Computed values

CdNiO4 (Imma), P = 9 GPa; PBEsol; density of states within about 0.4 eV of the Fermi level 0.252 states/eV per atom
MoWS4 (P-6m2); optB88-vdW; lowest optical phonon at the zone centre (negative if imaginary) 27.76 cm⁻¹
HfSO5 (Pnma); PBE; electron effective mass 0.93 m_e
SiP2O7 (P63/m), +3% biaxial strain in the (0001) plane; SevenNet-0 (machine-learned potential); volume 12.6 Å³/atom [experiment: unstrained SiP2O7 (P21/c): volume = 11.01 Å³/atom (diffraction)]
SnS2, freestanding sheet, biaxial in-plane strain ε = +3%; rSCAN; energy relative to the unstrained cell 18.96 meV/atom; mean in-plane stress, positive in tension 2.582 N/m
InBr (Cmcm); r2SCAN; lattice constant a 4.577 Å; lattice constant b 12.42 Å; lattice constant c 4.580 Å; density 4.967 g/cm³; mean distance to the nearest neighbour 2.990 Å; shortest distance from Br to its first shell of neighbours 2.990 Å [experiment: a = 4.46, b = 12.39, c = 4.73 Å (diffraction, on the paper's own axes), density = 4.96 g/cm³ (orthorhombic)]
GaNaSSe (R3m); PBE+D3(BJ); theoretical band gap 0.00 eV
Sn2GeSiO8 (Pm), +1.5% equibiaxial strain in (001), other strain components zero; HSE06@PBE; theoretical band gap 2.56 eV
Ru5Co (P-3m1); WC; density of states within about 0.4 eV of the Fermi level 0.977 states/eV per atom; spin polarisation near the Fermi level -4.71 %; largest spin moment on one atom 1.202 μB
Nb3N2O3 (Cmc21); WC; formation energy -2.02 eV/atom
fcc Co; PBEsol; elastic constant C12 184.1 GPa; elastic constant C44 157.3 GPa; largest spin moment on one atom 1.632 μB; Poisson's ratio (Hill average) 0.290; longitudinal speed of sound in a polycrystal 6.332 km/s; transverse speed of sound in a polycrystal 3.442 km/s [experiment: C12 = 160 GPa (298 K), C44 = 92 GPa (298 K), Poisson's ratio = 0.337 (β (fcc), 298 K); Co (P63/mmc): longitudinal speed of sound = 5.73 km/s (polycrystal), transverse speed of sound = 3000 m/s; Co (cubic close-packed (fcc), nanocrystalline, Fm-3m): ordered moment = 1.8 μB (film, 21.6 nm, for Co, 300 K, SQUID magnetometry)]
GaScN2 (P3m1); PET-MAD-S 1.6 (machine-learned potential); formation energy -1.20 eV/atom
MoAl2B2 (Imm2); PBE (remark: doubtful: it includes the strain energy of another functional's geometry); formation energy 0.03 eV/atom
PbSnSbBi (R3m); PBE; density of states within about 0.2 eV of the Fermi level 0.518 states/eV per atom; mean Fermi velocity 6.529 10⁵ m/s
Nb3CS2 (P-3m1), P = 6 GPa; PBEsol; change in volume -2.878 %
NbBi2LiO6 (Pm), (010)-plane biaxial strain: +2%; PBEsol; longest distance from Li to its first shell of neighbours 2.149 Å; strain normal to the (010) plane -1.581 %